Simulation summary

HISS run on ZnPdZrMg in F4̄3m, (110) facet, film thickness 9.2 Å finished: WF = 3.96 eV
DFT-PBEsol run on Ga₂Sc₆N in Fm3̄m, (111) facet, film thickness 15.0 Å finished: WF = 3.83 eV
DFT-r2SCAN run on Co₃Rh₂Ru₂ in R3m, (112̄0) facet, film thickness 5.2 Å (remark: doubtful) finished: WF = 4.44 eV
DFT-HSE06 run on MgLaAu4Zn2 in R-3m, (10-10) surface, 5.1 Å film finished: WF = 3.67 eV
DFT-PBEsol run on NiPtW in I4mm, (100) facet, film thickness 6.8 Å finished: WF = 4.86 eV
HLE16 run on hafnium monosulfide in I4₁md, (110) facet, film thickness 3.6 Å finished: WF = 3.69 eV
DFT-r2SCAN run on IrSb in P63/mmc, (11-20) surface, 6.0 Å film finished: WF = 4.91 eV
DFT-r2SCAN run on MgTaN2 in I41/amd, (101) surface, 7.7 Å film (remark: doubtful) finished: WF = 2.46 eV
DFT-r2SCAN run on AuRuTa in I4mm, (110) facet, film thickness 11.7 Å finished: WF = 4.79 eV
DFT-r2SCAN run on InPd₂ in C2/m, (110) facet, film thickness 3.7 Å finished: WF = 4.38 eV
HISS run on ScInAl, (11-20) film, about 14 Å thick, with Ga for the outermost Al finished: WF = 4.28 eV
DFT-PBEsol run on In₂CuNiPd in P3m1, (112̄0) facet, film thickness 8.6 Å finished: WF = 4.48 eV
r2SCAN+SOC run on PtMo₄Ta₅ in P4/mmm, (110) facet, film thickness 4.6 Å finished: WF = 4.58 eV
DFT-PBEsol run on HfRhPdSn in F-43m, (110) surface, 4.6 Å film finished: WF = 4.15 eV
DFT-PBEsol run on In₂AgAsSe₂ in I4̄m2, (100) facet, film thickness 6.4 Å finished: WF = 4.71 eV
DFT-HSE06 run on GaAu₂LaSi in P4/nmm, (100) facet, film thickness 8.7 Å finished: WF = 4.19 eV
SOGGA run on SrLa5Ag6 in Cmmm, (010) surface, 8.0 Å film finished: WF = 2.90 eV
DFT-HSE06 run on Ba3CaMg in Cmcm, (001) surface, 9.3 Å film finished: WF = 2.48 eV
DFT-PBEsol run on Ga₂Sc₂La in I4/mmm, (100) facet, film thickness 6.6 Å finished: WF = 3.22 eV
DFT-r2SCAN run on Sn₂Mg₂Sr in P4/nmm, (100) facet, film thickness 9.5 Å finished: WF = 3.51 eV
DFT-HSE06 run on Sc6In2O in Fm-3m, (111) surface, 15.4 Å film finished: WF = 3.90 eV
DFT-HSE06 run on In5Sn6 in C2/m, (110) surface, 16.2 Å film finished: WF = 4.09 eV
DFT-r2SCAN run on ZrMnRh2 in Fm-3m, (110) surface, 6.6 Å film finished: WF = 4.36 eV
DFT-HSE06 run on Zn₂Au₂CaSr in P3̄m1, (112̄0) facet, film thickness 4.5 Å finished: WF = 3.04 eV
DFT (LDA) run on InFeZr₂ in P4/mmm, (110) facet, film thickness 6.7 Å (remark: doubtful) finished: WF = 3.87 eV
r2SCAN+rVV10 run on chromium tetraboride in Pnnm, (001) facet, film thickness 7.1 Å finished: WF = 4.82 eV
DFT-PBEsol run on GaPd₈Ge₂ in Immm, (001) facet, film thickness 5.8 Å finished: WF = 5.05 eV
SG4 run on diyttrium carbide electride, (112̄0) facet, film thickness 8.9 Å finished: WF = 2.66 eV [experiment: Y2C (R-3m): work function = 2.9 eV (polycrystal, photoelectron spectroscopy)]
DFT-r2SCAN run on Nb₂YB₆ in P6/mmm, (101̄0) facet, film thickness 14.1 Å finished: WF = 5.05 eV
DFT-HSE06 run on ScAuAg, (110) film, about 7 Å thick, with Cd for the outermost Ag finished: WF = 4.28 eV
DFT (LDA) run on PtTeSe4, Li substituting for Pt in a sheet, 12.5% Li finished: WF = 5.49 eV
DFT-HSE06 run on PtTa, film with its surfaces parallel to the (110) planes, film thickness ca. 9 Å, Miller–Bravais indices {11-22} in the underlying hexagonal lattice finished: WF = 4.45 eV